First-principles data

Task: estimate the DSH result for a Mn atom occupying an Ag lattice site in AgNCO [P21/m] (substitution level 1/8).
Answer: theoretical largest energy gap near the Fermi level 3.240 eV, theoretical occupied-unoccupied gap 2.082 eV, total magnetization of the cell 4 μ_B and maximum site-projected spin moment 4.061 μ_B

Task: estimate the PBEsol result for a Pb atom occupying an In lattice site in SnGa2In2O8 [P-1] (substitution level 1/4) (remark: doubtful: it relaxed to a cell whose proportions differ from the given one's by over 8%).
Answer: theoretical largest energy gap near the Fermi level 0.729 eV and theoretical occupied-unoccupied gap 0.000 eV

Task: estimate the DD-RSH-CAM+SOC result for Bi2CuCsS4 [P21/m].
Answer: theoretical largest energy gap near the Fermi level 0.737 eV and theoretical occupied-unoccupied gap 0.737 eV

In experiments on SrHfO3 (cubic perovskite, Pm-3m), the band gap is 6.1 eV.
Q: What does DD-PBE0 give for tetragonal perovskite strontium hafnate?
A: The theoretical largest energy gap near the Fermi level is 6.436 eV and the theoretical occupied-unoccupied gap is 6.436 eV.

Task: estimate the LDA result for an I atom occupying a Cl lattice site (next to 2 Cd and 2 Sr) in CdPbSrO2Cl2 [Cm] (substitution level 1/8).
Answer: theoretical largest energy gap near the Fermi level 2.777 eV and theoretical occupied-unoccupied gap 2.777 eV

Q: What does vdW-DF3-opt2 give for ZnCd4SeTe4 [I-4m2]?
A: The theoretical largest energy gap near the Fermi level is 0.457 eV and the theoretical occupied-unoccupied gap is 0.457 eV.

Q: What does r²SCAN50 give for ZrHg3Se2Cl6 [P21/c]?
A: The theoretical largest energy gap near the Fermi level is 6.602 eV and the theoretical occupied-unoccupied gap is 6.602 eV.

As measured, CuAlSe2 (I-42d) has a band gap of 2.67 eV (295 K).
Task: estimate the PBEsol0+SOC result for chalcopyrite copper aluminum diselenide [I-42d].
Answer: theoretical largest energy gap near the Fermi level 2.920 eV and theoretical occupied-unoccupied gap 2.920 eV

Q: What does HSE06 give for a neutral Al-site vacancy in AlInCu2O4 [Pmma] (32-atom host supercell)?
A: The theoretical largest energy gap near the Fermi level is 0.491 eV, the theoretical occupied-unoccupied gap is 0.000 eV, the total magnetization of the cell is 3 μ_B and the maximum site-projected spin moment is 0.305 μ_B.

Q: What does r²SCAN give for a neutral Ga-site vacancy in GaYF6 [Fm-3m] (32-atom host supercell)?
A: The theoretical largest energy gap near the Fermi level is 6.768 eV and the theoretical occupied-unoccupied gap is 0.236 eV.

Q: What does PBEsol give for Cd3SeTe2 [Cm]?
A: The theoretical largest energy gap near the Fermi level is 0.474 eV and the theoretical occupied-unoccupied gap is 0.474 eV.

Q: What does r²SCAN give for BiZn6Y6Cs6Se17 [Amm2]?
A: The theoretical largest energy gap near the Fermi level is 2.092 eV and the theoretical occupied-unoccupied gap is 0.000 eV.

Q: What does PBEsol give for Al5GaP4As2 [P3m1]?
A: The theoretical largest energy gap near the Fermi level is 1.056 eV and the theoretical occupied-unoccupied gap is 1.056 eV.

Task: estimate the HSE06 result for a F atom occupying an O lattice site (3-fold site) in CaH2PbO2Br2 [Cm] (substitution level 1/8).
Answer: theoretical largest energy gap near the Fermi level 3.806 eV and theoretical occupied-unoccupied gap 0.000 eV

Q: What does r²SCAN+rVV10 give for a neutral In-site vacancy in Al3Ga2InP6 [P3m1] (48-atom host supercell) (remark: doubtful)?
A: The theoretical largest energy gap near the Fermi level is 0.946 eV.

Q: What does r²SCAN0 give for Mg3Cd2Zn3S8 [Pm]?
A: The theoretical largest energy gap near the Fermi level is 3.986 eV and the theoretical occupied-unoccupied gap is 3.986 eV.

Q: What does PBEsol give for a Cd atom occupying an In lattice site in InAuBa2O4 [P4/mmm] (substitution level 1/4) (remark: doubtful: the moment doesn't fit the electron count, so bands are partly filled on this k-mesh)?
A: The theoretical largest energy gap near the Fermi level is 1.346 eV and the theoretical occupied-unoccupied gap is 0.000 eV.

Task: estimate the HSE06 result for Cu substituting for Cd in Fr2CdTe2 [Ibam] (1 in 6).
Answer: theoretical largest energy gap near the Fermi level 1.384 eV, theoretical occupied-unoccupied gap 0.730 eV, total magnetization of the cell 1 μ_B and maximum site-projected spin moment 0.286 μ_B

Task: estimate the GW (G0W0@HSE06) result for a Sr atom occupying a Ba lattice site in BaLiAs [P-6m2] (substitution level 1/8).
Answer: theoretical largest energy gap near the Fermi level 1.452 eV and theoretical occupied-unoccupied gap 1.452 eV

Task: estimate the HSE06 result for ZnHgMg2Te4 [Pm].
Answer: theoretical largest energy gap near the Fermi level 1.474 eV and theoretical occupied-unoccupied gap 1.474 eV

Q: What does HSE06 give for a neutral S-site vacancy (next to 1 Cu) in HfCu2Ba2S5 [C2/m] (30-atom host supercell)?
A: The theoretical largest energy gap near the Fermi level is 0.841 eV and the theoretical occupied-unoccupied gap is 0.841 eV.

Q: What does HSE06 give for a Pt atom occupying a Ni lattice site in Ni2Sc2O7 [Fd-3m] (substitution level 1/8)?
A: The theoretical largest energy gap near the Fermi level is 1.841 eV and the theoretical occupied-unoccupied gap is 1.841 eV.

Q: What does r²SCAN0 give for a Pb atom occupying a Sn lattice site in SnCu2MgTe4 [I-42m] (substitution level 1/4) (remark: doubtful)?
A: The theoretical largest energy gap near the Fermi level is 0.991 eV.

Q: What does PBEsol give for a neutral Al vacancy in YbAl3B4O12 [R32] (40-atom cell) (remark: 4f levels left out; 4f moments left out)?
A: The theoretical largest energy gap near the Fermi level is 5.327 eV and the theoretical occupied-unoccupied gap is 0.000 eV.